Crystal  Symmetry  System  Functional  Remark  Result  lab value
SrLaNi2Sb2  P-3m1  -  r2SCAN+rVV10  -  V/N 24.3 Å^3/atom  -
RbAuS2  P4/mbm  -  LDA  -  V/N 24.7 Å^3/atom  -
Cu2HgSnS2Te2  Fmm2  -  HSE06  -  V/N 25.9 Å^3/atom  -
Ga2SeS  C2/m  -  HSE06+D3  -  mean Se–neighbor distance (3 nearest neighbors) 2.448 angstrom  -
TaNb3V  Cm  -  r²SCAN  -  mass per unit volume 9.897 g/cm3; average distance from each atom to its closest neighbor 2.767 angstrom; lattice parameter along the a axis 10.22 angstrom; unit-cell edge length b 3.252 angstrom; unit-cell edge length c 7.228 angstrom; conventional unit-cell parameter β 134.5 deg  -
As4SeS3Br4  Cm  -  HSE06+D3  -  theoretical band gap 2.07 eV  -
zinc blende aluminum nitride  -  uniaxial [110] strain of -2%  r²SCAN  without LO-TO splitting  highest-frequency Γ mode without LO–TO splitting 681 1/cm  AlN (F-43m): highest zone-centre phonon 646 cm⁻¹ (film, infrared spectroscopic ellipsometry)
Pb2Ti3O8  C2/m  -  LDA+U  -  directionally averaged hole effective mass (harmonic mean) 0.674 m0  -
Au4Li  I4/mmm  -  r²SCAN  -  300 K lattice-scattering resistivity in the basal plane 3.343 μΩ·cm; phonon-induced electrical resistivity in the c direction at 300 K 11.35 μΩ·cm; total EPC strength λ 0.283; average distance an electron travels between collisions at 300 K 23.22 nm  -
Tl2Ga2S3Te  P3m1  -  r2SCAN+D3(BJ)  -  theoretical band gap 0.38 eV  -
Ta2CrIr  P4/mmm  at 8 GPa  PBEsol  -  theoretical band gap 0.00 eV  -
YCu2Al3  P6/mmm  +3% shear strain between [0001] and [11-20]  r²SCAN  -  lowest zone-center optical phonon frequency (negative if imaginary) 124.8 1/cm  -